## beta-Sn (space group I4₁/amd, No. 141), -1% axial strain in the [001] direction
PET-MAD-S 1.6 (machine-learned potential) results
average volume per atom: 27.4 A^3/atom
lab value: unstrained Sn (I41/amd): volume 27.05 Å³/atom (diffraction)

## CdZn2S2Se (space group I-4m2), at 3 GPa
PET-OMat-S (machine-learned potential) results
isotropic average of the lattice thermal conductivity tensor at 300 K: 12.26 W m⁻¹ K⁻¹
phonon thermal conductivity perpendicular to the c-axis at 300 K: 13.47 W m⁻¹ K⁻¹
average lattice thermal conductivity of the isotopically pure crystal at 300 K: 12.79 W m⁻¹ K⁻¹

## Zn₃Se₂Te (space group P3m1, No. 156)
PBEsol+U+D4 results
theoretical lowest direct bandgap: 0.624 eV

## Hf5S3Se5Te2 (space group P3m1), +4.5% biaxial strain in the (0001) plane
rVV10 results
average volume per atom: 27.5 A^3/atom

## TaWTiRu (space group F-43m)
LDA results
average volume per atom: 14.9 A^3/atom

## Cs2AuCdI (space group P4/nmm), at 2 GPa
PBEsol results
lowest zone-centre optic mode frequency (negative when imaginary): 12.03 1/cm

## ordered Hg₀.₂₅Mg₀.₇₅Te (space group Amm2, No. 38), +2% axial strain in the [001] direction
PBEsol results
theoretical Eg: 0.88 eV

## RbAsTe2 (space group R3m)
TPSS results
me*: 0.12 m_0

## CrB-type YGe (space group Cmcm), -0.8% biaxial strain in the (001) plane
PBEsol results
remark: without LO-TO splitting
top zone-centre optical mode: 218 1/cm

## 4H-Ag (space group P6₃/mmc, No. 194), -1.2% axial strain in the [11-20] direction
r2SCAN results
remark: without LO-TO splitting
top zone-centre optical mode: 168 1/cm

## LiAgGa₂S₄ (space group I-42m, No. 121), +2.4% (001) biaxial strain
WC results
strain-induced change in total energy: 5.607 meV per atom
mean biaxial stress (tension positive): 1.819 GPa

## GeAsSe (space group Pnna, No. 52), +1.5% (001) biaxial strain
rVV10 results
remark: without LO-TO splitting
top zone-centre optical mode: 288 1/cm